{"formula": "GeHf2SiSb2", "sg": "#115", "xc": "r2SCAN meta-GGA", "ρλ product along [001] [10⁻¹⁶ Ω m²]": 48.59}
{"formula": "NaAlTe2", "sg": "I-42d", "case": "on the lattice of AgAlTe2", "xc": "HSE06 hybrid DFT", "theoretical direct band gap [eV]": 3.553}
{"formula": "NaPdPS4", "sg": "#140", "xc": "DFT (PBEsol)", "static dielectric constant κ": 8.6}
{"formula": "tetragonal palladium oxide", "case": "under uniaxial strain of +3% in the [001] direction, other dimensions fixed", "xc": "MACE-MPA-0 (machine-learned potential)", "E(ε) − E(0) [meV atom⁻¹]": 9.206, "σ_uniaxial (tensile > 0) [GPa]": 7.439}
{"formula": "chalcopyrite zinc tin nitride", "sg": "#122", "case": "biaxial ε_∥ = +0.5%, (001) plane", "xc": "HSE06 hybrid DFT", "out-of-plane strain normal to (001) [%]": -0.583}
{"formula": "CsGaTe2", "sg": "#2", "xc": "WC", "CBM effective mass [m_0]": 0.52}
{"formula": "Mg2Hg2ZnS5", "sg": "#119", "xc": "SCAN+rVV10", "remark": "doubtful: it includes the strain energy of another functional's geometry", "ΔH_f [eV/atom]": -0.94}
{"formula": "Cd4HgS3Se2", "sg": "Imm2", "xc": "r2SCAN meta-GGA", "hole conductivity effective mass (directional harmonic mean) [m_0]": 0.254}
{"formula": "Ga3N2As", "sg": "#119", "xc": "HSE06 hybrid DFT", "density of electronic states g(E) within roughly 0.2 eV on either side of the Fermi level [states/eV per atom]": 0.053}
{"formula": "GaAl2As3", "sg": "I-4m2", "case": "+2% uniaxial strain along [001], other dimensions held", "xc": "GFN1-xTB (tight binding)", "E(ε) − E(0) [meV atom⁻¹]": 2.356, "σ_uniaxial (tensile > 0) [GPa]": 1.672}
{"formula": "KAgH2", "sg": "#12", "xc": "PET-OMAD-S (machine-learned potential)", "atomic volume [A^3/atom]": 18.8}
{"formula": "GaAl2P2As", "sg": "#156", "case": "-1% [11-20] uniaxial strain", "xc": "r2SCAN meta-GGA", "unit cell dimension a [angstrom]": 3.913, "cell length c [angstrom]": 9.598, "mass per unit volume [g/cm3]": 3.422, "mean nearest-neighbour (NN) spacing [angstrom]": 2.377, "min. Ga–1NN distance [angstrom]": 2.378, "d_max from Ga to its first coordination shell [angstrom]": 2.449}
{"formula": "V3Al", "sg": "#123", "case": "ε_biax = -2.4% in the (100) plane, all other strains zero", "xc": "LAK", "density of electronic states g(E) within roughly 0.2 eV on either side of the Fermi level [states/eV per atom]": 0.675, "mean Fermi velocity ⟨v_F⟩ [10⁵ m/s]": 3.049}
{"formula": "BSH", "sg": "#11", "xc": "DFT-LDA", "remark": "without LO-TO splitting", "highest-frequency Γ mode without LO–TO splitting [cm-1]": 2554}
{"formula": "Ba2TiNbO6", "sg": "#225", "case": "under 2 GPa", "xc": "r2SCAN meta-GGA", "density of electronic states g(E) within roughly 0.2 eV on either side of the Fermi level [states/eV per atom]": 0.218}
{"formula": "BaMgPd2", "sg": "R-3m", "xc": "r2SCAN meta-GGA", "density of electronic states g(E) within roughly 0.2 eV on either side of the Fermi level [states/eV per atom]": 0.406, "mean Fermi velocity ⟨v_F⟩ [10⁵ m/s]": 5.506}
{"formula": "Mg2CoO3", "sg": "#164", "xc": "DFT (PBEsol)", "theoretical VBM–CBM gap [eV]": 0.00}
{"formula": "Si", "sg": "Ia-3", "case": "-2.4% biaxial strain in the (001) plane", "xc": "r2SCAN meta-GGA", "atomic volume [A^3/atom]": 17.6, "experiment": "unstrained Si (Ia-3): volume = 18.26 Å³/atom (diffraction)"}
{"formula": "Cs3Au2Cl", "sg": "#123", "xc": "DFT (PBEsol)", "static dielectric constant κ": 9.1}
{"formula": "alpha-hafnium nitride chloride", "xc": "rev-vdW-DF2", "lowest zone-center optical phonon frequency (negative if imaginary) [cm-1]": 85.16, "lattice thermal conductivity (κ_xx + κ_yy + κ_zz)/3 at 300 K [W/m·K]": 13.92, "average lattice thermal conductivity of the isotopically pure crystal at 300 K [W/m·K]": 14.22}
{"formula": "BaIrGe3", "sg": "#107", "xc": "r2SCAN meta-GGA", "atomic volume [A^3/atom]": 21.3}
{"formula": "In2Ga3As4Sb", "sg": "R3m", "case": "-2% biaxial strain in the (0001) plane", "xc": "GFN1-xTB (tight binding)", "atomic volume [A^3/atom]": 25.3}
{"formula": "GePb3C3Sn", "sg": "#8", "xc": "HSEsol", "density of electronic states g(E) within roughly 0.4 eV on either side of the Fermi level [states/eV per atom]": 0.040}
{"formula": "GeSiO4", "sg": "Cmmm", "case": "at 9 GPa", "xc": "rVV10", "atomic volume [A^3/atom]": 8.7}
{"formula": "SbNS2Cl6", "sg": "#71", "case": "under 1 GPa", "xc": "PBEsol+D3", "lowest zone-center optical phonon frequency (negative if imaginary) [cm-1]": -26.45}
{"formula": "Sn2PbSi5", "sg": "#111", "case": "cell parameters taken from Sn2GeSi5", "xc": "HISS", "theoretical direct band gap [eV]": 0.706}
{"formula": "BiYF6", "sg": "#225", "xc": "SevenNet-l3i5 (machine-learned potential)", "remark": "without LO-TO splitting", "highest-frequency Γ mode without LO–TO splitting [cm-1]": 549}
{"formula": "ordered AlP0.8As0.2", "sg": "#160", "xc": "DFT (PBEsol)", "transverse acoustic velocity v_T in polycrystalline form [km s⁻¹]": 4.095, "Debye characteristic temperature from elastic data [K]": 492.7}
{"formula": "KNa3Pt2H4", "sg": "#115", "xc": "PET-OMAD-S (machine-learned potential)", "bulk elastic modulus [GPa]": 20}
{"formula": "Zn4S2SeTe", "sg": "#115", "xc": "r2SCAN+D3(BJ)-ATM", "remark": "doubtful", "hole conductivity effective mass (directional harmonic mean) [m_0]": 0.335}
{"formula": "SiBiSe3", "sg": "P-31m", "xc": "DFT-LDA", "ΔH_f [eV/atom]": -0.37}
{"formula": "In3BP2Sb2", "sg": "Pmm2", "xc": "PET-MAD-S 1.6 (machine-learned potential)", "remark": "without LO-TO splitting", "highest-frequency Γ mode without LO–TO splitting [cm-1]": 494}